Compound, Symmetry, Case, lab value, Functional, Remark, Top optical phonon [cm⁻¹]
Pb2ZrTiO6, P4mm, -1.2% biaxial strain in the (001) plane, -, DFT-PBEsol, without LO-TO splitting, 792
zinc-blende gallium(III) arsenide, F-43m, -, highest zone-centre phonon 267.5 cm⁻¹ (zone-centre TO phonon), DFT-PBE, without LO-TO splitting, 257
SrNbO3, Pm-3m, on the lattice of SrTiO3, -, DFT (LDA), doubtful; without LO-TO splitting, 810
In2S, Pn-3m, -, -, PET-MAD-S 1.6 (machine-learned potential), without LO-TO splitting, 164
In4TeSeS2, P3m1, -, -, PBE+D3(BJ), without LO-TO splitting, 258
ordered Sn₀.₅Ge₀.₅O₂, Cmmm, -, -, PET-OMat-S (machine-learned potential), without LO-TO splitting, 738
InN₄Sc₂Y, P4mm, -1.5% (001) biaxial strain, -, DFT (r2SCAN), without LO-TO splitting, 608
corundum-type rhodium sesquioxide, -, +1% (0001) biaxial strain, -, DFT-PBEsol, without LO-TO splitting, 618
AsBrNi₂, P-4m2, -, -, MACE-MPA-0 (machine-learned potential), without LO-TO splitting, 234
ordered GaP₀.₅As₀.₂₅Sb₀.₂₅, R3m, -, -, MACE-MPA-0 (machine-learned potential), without LO-TO splitting, 350
Mg₂PbSeTe₂, Cm, lattice fixed to that of PbCd₂SeTe₂, -, DFT-PBEsol, without LO-TO splitting, 275
CsCl, Pm-3m, -3% biaxial strain in the (110) plane, "CsCl (Pm-3m): highest zone-centre phonon 101 cm⁻¹ (film, far-infrared transmission)", PET-OMAD-S (machine-learned potential), without LO-TO splitting, 120
anatase TiO2, I41/amd, +2% uniaxial strain along [110], "unstrained TiO2 (anatase, I41/amd): highest zone-centre phonon 639 cm⁻¹ (powder, Raman)", PET-OMat-S+D3(BJ) (machine-learned potential), without LO-TO splitting, 613
AsSSe₂Tl₃, Cm, "+1.6% uniaxial deformation along [001], cell otherwise fixed", -, DFT-PBE, without LO-TO splitting, 324
Ga3P2As, P3m1, -, -, DFT-PBEsol, without LO-TO splitting, 366
HfS₄Sn, P-4m2, -, -, PET-MAD-S 1.6 (machine-learned potential), without LO-TO splitting, 394
ordered AlSe₀.₇₅S₀.₂₅, P3m1, -, -, PET-OMat-S+D3(BJ) (machine-learned potential), without LO-TO splitting, 463
FeNi, Pm-3m, -, -, DFT-PBE, without LO-TO splitting, 203
SSeW, -, "two-dimensional crystal, in-plane εxx = εyy = -2%", -, PET-OMat-S (machine-learned potential), without LO-TO splitting, 416
FHfN, F-43m, uniaxial [111] strain of -2.4%, -, DFT-PBEsol, without LO-TO splitting, 554
ZrSiC2, P3m1, -, -, PET-OMat-S (machine-learned potential), without LO-TO splitting, 796
dicopper oxide, Pn-3m, "+3% uniaxial deformation along [111], cell otherwise fixed", unstrained Cu2O (Pn-3m): highest zone-centre phonon 79 meV (Γ4- (Γ15-) mode), MACE-MPA-0+D3(BJ) (machine-learned potential), without LO-TO splitting, 600
ordered In₀.₅Ga₁.₅O₃, R3, uniaxial [0001] strain of +2.4%, -, GFN1-xTB (tight binding), without LO-TO splitting, 520
2H-zinc(II) sulfide, -, -, ZnS (F-43m): highest zone-centre phonon 277 cm⁻¹ (Raman scattering at room temperature), PET-MAD-S 1.6 (machine-learned potential), without LO-TO splitting, 334
BCoPd, Ima2, -, -, PET-OMat-S (machine-learned potential), without LO-TO splitting, 461
Na₂NiO₂, I4/mmm, -, -, PET-OMat-S (machine-learned potential), not the ground state; without LO-TO splitting, 760
MoSSe, P-6m2, -, "MoSSe (Janus 2H-type monolayer, P3m1): highest zone-centre phonon 441 cm⁻¹ (monolayer, 298 K, Raman)", SevenNet-0+D3(BJ) (machine-learned potential), without LO-TO splitting, 436
La₂MoN₂O₂, P-6m2, -, -, MACE-MPA-0 (machine-learned potential), without LO-TO splitting, 490
HfNb, Cm, -, -, PET-MAD-S 1.6 (machine-learned potential), without LO-TO splitting, 190
In₂N₅Sc₂Y, Imm2, "+1.6% (001) biaxial strain, out-of-plane dimension fixed", -, DFT-PBEsol, without LO-TO splitting, 574
Ga2AsBi, P-4m2, -1.5% biaxial strain in the (110) plane, -, AM05, without LO-TO splitting, 231
copper tungsten sulfide, -, "two-dimensional crystal, in-plane εxx = εyy = +4%", -, rev-vdW-DF2, without LO-TO splitting, 440